First-principles data

When ZnGaS2Cl in P2/m is calculated with MACE-MPA-0 (machine-learned potential), the minimum optical phonon frequency ω_min at the Γ point (imaginary modes negative) is -154.4 cm-1. When FeNiO3 in R-3 (-1% biaxial strain in the (10-10) plane) is calculated with PET-OMat-S (machine-learned potential), the strain energy per atom is 1.445 meV atom⁻¹ and the mean in-plane stress (negative in compression) is -2.333 GPa. When LiNbO3 (R3c) is measured, the optical gap is 3.7 eV (298 K). We ran HSE06@PBE on ferroelectric LN in R3c and found that its theoretical electronic band gap is 5.45 eV. When β-GaAlO3 in C2/m (+3% uniaxial strain along [010]) is calculated with PBE, the average electron effective mass is 0.30 mₑ. We ran optB86b-vdW on CoCu in P-6m2 and found that its volume per atom is 11.2 A^3/atom. When diphosphorus triselenide (P2Se3) in P21/c (+2.4% [100] uniaxial strain) is calculated with PBE+D3(BJ), the mean ε_trans is -0.294 %. We ran rev-vdW-DF2 on In2GaSeS3 in P3m1 (under uniaxial strain of +4.5% in the [11-20] direction, other dimensions fixed) and found that its density of states within about 0.2 eV of the Fermi energy is 0.412 states/eV per atom, its strain energy per atom is 7.027 meV atom⁻¹ and its uniaxial tensile stress (negative in compression) is 2.158 GPa. When Cd2ZnTe3 in Cm (+1% uniaxial strain along [001]) is calculated with HSE06@PBE, the theoretical electronic band gap is 1.28 eV. We ran PBE on In4P2AsSb in Amm2 and found that its elastic Debye temperature θ_D is 240.2 K. As measured, unstrained WMoS4 (alloy, P63/mmc) has a band gap of 1.4 eV (photoluminescence at ambient conditions). We ran HSE06@PBE on WMoS4 in Pm (+2.25% biaxial strain in the (001) plane) and found that its theoretical electronic band gap is 1.10 eV. When CrTi2HfN4 in P2/m is calculated with LDA, the cell length a is 5.109 Å, the unit cell dimension b is 3.017 Å, the c-axis lattice parameter is 5.185 Å, the ρ_calc is 8.439 g/cm3, the average nearest-neighbor distance is 2.087 Å and the lattice angle β of the conventional cell is 109.8 °. When ScAl2B5N8 in Cm is calculated with PBEsol, the theoretical electronic band gap is 2.20 eV.